When Ag2AuPd (P-6m2) (keeping the AuAg2In lattice) is calculated with LDA (remark: doubtful), the D(E) averaged from about 0.2 eV below to about 0.2 eV above E_F is 0.376 states/eV per atom and the mean Fermi speed is 8.819 10⁵ m/s. When PdS3Sr2 (Immm) is calculated with r²SCAN, the D(E) averaged from about 0.2 eV below to about 0.2 eV above E_F is 0.286 states/eV per atom. We ran PBE+D3 on CaCuO2 (P4/mmm) and found that its D(E) averaged from about 0.2 eV below to about 0.2 eV above E_F is 0.179 states/eV per atom and its mean Fermi speed is 6.612 10⁵ m/s. We ran GGA-PBE on hcp La (at a pressure of 2 GPa) and found that its D(E) averaged from about 0.2 eV below to about 0.2 eV above E_F is 1.859 states/eV per atom. We ran r2SCAN+rVV10 on SiY2 (R-3m) and found that its D(E) averaged from about 0.2 eV below to about 0.2 eV above E_F is 0.844 states/eV per atom and its mean Fermi speed is 2.830 10⁵ m/s. When AlAs3In2 (P-3m1) is calculated with WC+SOC, the D(E) averaged from about 0.2 eV below to about 0.2 eV above E_F is 0.497 states/eV per atom. When B2 CaCd (Pm-3m) is calculated with GGA-PBEsol, the D(E) averaged from about 0.2 eV below to about 0.2 eV above E_F is 0.690 states/eV per atom, the Hill shear modulus is 21.29 GPa, the polycrystalline Young's modulus (Hill) is 53.29 GPa, the C11 is 50.98 GPa, the C12 is 28.18 GPa and the C44 is 32.30 GPa. We ran GGA-PBE on CuIr (P-6m2) and found that its D(E) averaged from about 0.2 eV below to about 0.2 eV above E_F is 1.170 states/eV per atom and its mean Fermi speed is 3.016 10⁵ m/s. We ran LDA on SrPd2Si2 (I4/mmm) (on the lattice of SrAg2Si2) and found that its D(E) averaged from about 0.2 eV below to about 0.2 eV above E_F is 0.536 states/eV per atom. We ran r²SCAN on hexagonal close-packed Sr and found that its D(E) averaged from about 0.2 eV below to about 0.2 eV above E_F is 1.262 states/eV per atom, its mean Fermi speed is 3.348 10⁵ m/s, its polarization-averaged intraband plasma energy is 2.898 eV, its ab-plane unscreened plasma frequency is 2.587 eV, its ħω_p,c is 3.437 eV and its product of resistivity and electron mean free path, averaged over directions is 28.25 10⁻¹⁶ Ω m². We ran r²SCAN on AlNbRhRu (P4mm) and found that its D(E) averaged from about 0.2 eV below to about 0.2 eV above E_F is 0.598 states/eV per atom, its mean Fermi speed is 4.209 10⁵ m/s, its polarization-averaged intraband plasma energy is 4.855 eV, its ab-plane unscreened plasma frequency is 5.046 eV, its ħω_p,c is 4.447 eV and its product of resistivity and electron mean free path, averaged over directions is 10.90 10⁻¹⁶ Ω m². When TiP-type AsZr ((0001) in-plane biaxial strain of -1%) is calculated with LDA, the D(E) averaged from about 0.2 eV below to about 0.2 eV above E_F is 0.294 states/eV per atom, the strain energy per atom is 2.316 meV/atom and the direction-averaged in-plane stress σ_ip (positive for tension) is -1.945 GPa. We ran GGA-PBEsol on alpha-Sn (Fd-3m) (-1.6% uniaxial strain along [110]) and found that its D(E) averaged from about 0.2 eV below to about 0.2 eV above E_F is 0.067 states/eV per atom, its Hill shear modulus is 22.05 GPa, its polycrystalline Young's modulus (Hill) is 56.68 GPa, its strain energy per atom is 1.509 meV/atom, its applied uniaxial stress (σ > 0 for tension) is -0.989 GPa and its polycrystalline Poisson's ratio ν (Hill average) is 0.285. In the lab, unstrained Sn (beta (white tin), I41/amd) shows a Poisson's ratio of 0.33. In the lab, unstrained Sn (tetragonal, I41/amd) shows a shear modulus of 18 GPa (298 K) and a Young's modulus of 49.9 GPa. We ran GGA-PBEsol on C2SiTa (P-6m2) and found that its D(E) averaged from about 0.2 eV below to about 0.2 eV above E_F is 0.410 states/eV per atom, its polarization-averaged intraband plasma energy is 6.200 eV, its ab-plane unscreened plasma frequency is 6.077 eV, its ħω_p,c is 6.439 eV, its product of resistivity and electron mean free path, averaged over directions is 8.821 10⁻¹⁶ Ω m² and its ρ_0λ within the basal plane is 9.067 10⁻¹⁶ Ω m². We ran GGA-PBEsol on AgCuIrRh (P3m1) and found that its D(E) averaged from about 0.2 eV below to about 0.2 eV above E_F is 0.913 states/eV per atom, its mean Fermi speed is 3.855 10⁵ m/s, its Hill shear modulus is 82.06 GPa, its polycrystalline Young's modulus (Hill) is 218.4 GPa, its C11 is 387.4 GPa and its C12 is 165.6 GPa. We ran r²SCAN on fcc Cu and found that its D(E) averaged from about 0.2 eV below to about 0.2 eV above E_F is 0.285 states/eV per atom, its mean Fermi speed is 11.41 10⁵ m/s, its polarization-averaged intraband plasma energy is 9.276 eV and its product of resistivity and electron mean free path, averaged over directions is 6.561 10⁻¹⁶ Ω m². Measurements on it find a plasma energy of 9.3 eV (bulk). When AuGeInPd (P3m1) is calculated with LDA, the D(E) averaged from about 0.2 eV below to about 0.2 eV above E_F is 0.411 states/eV per atom and the mean Fermi speed is 8.219 10⁵ m/s. When C3Hf2Ti (Immm) (keeping the Nb2TiC3 lattice) is calculated with GGA-PBEsol, the D(E) averaged from about 0.2 eV below to about 0.2 eV above E_F is 0.140 states/eV per atom. When CN2Ti4 (I4/mmm) is calculated with optB88-vdW, the D(E) averaged from about 0.2 eV below to about 0.2 eV above E_F is 0.620 states/eV per atom. When cubic O3Re (uniaxial [110] strain of -0.75%) is calculated with GGA-PBE (remark: doubtful), the D(E) averaged from about 0.2 eV below to about 0.2 eV above E_F is 0.218 states/eV per atom. When AsGaP2Sb2 (I-4m2) (keeping the In2GaP2As lattice) is calculated with LDA, the D(E) averaged from about 0.2 eV below to about 0.2 eV above E_F is 0.476 states/eV per atom. We ran GGA-PBEsol on C4Hf2NbTa (P4/mmm) and found that its D(E) averaged from about 0.2 eV below to about 0.2 eV above E_F is 0.286 states/eV per atom, its Hill shear modulus is 216.9 GPa, its polycrystalline Young's modulus (Hill) is 521.0 GPa, its C11 is 564.6 GPa, its C12 is 191.9 GPa and its C13 is 109.6 GPa. When C15 HfZn2 is calculated with RPBE, the D(E) averaged from about 0.2 eV below to about 0.2 eV above E_F is 1.146 states/eV per atom. When B2 RuGa (Pm-3m) is calculated with GGA-PBE, the D(E) averaged from about 0.2 eV below to about 0.2 eV above E_F is 0.944 states/eV per atom and the mean Fermi speed is 4.594 10⁵ m/s. We ran vdW-DF-cx on hcp Hf (P63/mmc) and found that its D(E) averaged from about 0.2 eV below to about 0.2 eV above E_F is 0.785 states/eV per atom, its polarization-averaged intraband plasma energy is 4.242 eV, its ab-plane unscreened plasma frequency is 4.154 eV, its ħω_p,c is 4.413 eV, its product of resistivity and electron mean free path, averaged over directions is 13.71 10⁻¹⁶ Ω m² and its ρ_0λ within the basal plane is 15.25 10⁻¹⁶ Ω m². When Si4VW (P4/mmm) is calculated with GGA-PBEsol, the D(E) averaged from about 0.2 eV below to about 0.2 eV above E_F is 0.312 states/eV per atom, the Hill shear modulus is 175.6 GPa, the polycrystalline Young's modulus (Hill) is 411.4 GPa, the C11 is 346.7 GPa, the C12 is 155.6 GPa and the C13 is 96.82 GPa. We ran vdW-DF-C09 on A15 AuTa3 and found that its D(E) averaged from about 0.2 eV below to about 0.2 eV above E_F is 1.409 states/eV per atom. When rock-salt CdTe (Fm-3m) is calculated with GGA-PBE, the D(E) averaged from about 0.2 eV below to about 0.2 eV above E_F is 0.446 states/eV per atom and the mean Fermi speed is 5.285 10⁵ m/s. When TiAgNiAl (P4mm) (on the lattice of TiRuNiAl) is calculated with GGA-PBEsol, the D(E) averaged from about 0.2 eV below to about 0.2 eV above E_F is 0.649 states/eV per atom, the mean Fermi speed is 3.199 10⁵ m/s, the polarization-averaged intraband plasma energy is 4.386 eV, the ab-plane unscreened plasma frequency is 4.271 eV, the ħω_p,c is 4.606 eV and the product of resistivity and electron mean free path, averaged over directions is 11.42 10⁻¹⁶ Ω m². We ran r²SCAN on γ-CMo (P-6m2) (at a pressure of 2.5 GPa) and found that its D(E) averaged from about 0.2 eV below to about 0.2 eV above E_F is 0.185 states/eV per atom and its mean Fermi speed is 5.943 10⁵ m/s. We ran r²SCAN on B1 NZr ((001) in-plane biaxial strain of -1.5%) and found that its D(E) averaged from about 0.2 eV below to about 0.2 eV above E_F is 0.315 states/eV per atom, its mean Fermi speed is 10.57 10⁵ m/s, its polarization-averaged intraband plasma energy is 9.103 eV, its ab-plane unscreened plasma frequency is 9.176 eV, its ħω_p,c is 8.955 eV and its product of resistivity and electron mean free path, averaged over directions is 6.539 10⁻¹⁶ Ω m². Experimentally, NZr (Fm-3m) has a plasma energy of 8.07 eV (film, 295 K, Drude-Lorentz fit to published optical spectra) and a plasma energy of 7.35 eV (film, 295 K, Drude-Lorentz fit to published optical spectra). When AgSn3 (P-3m1) (keeping the AgIn3 lattice) is calculated with r²SCAN, the D(E) averaged from about 0.2 eV below to about 0.2 eV above E_F is 0.498 states/eV per atom.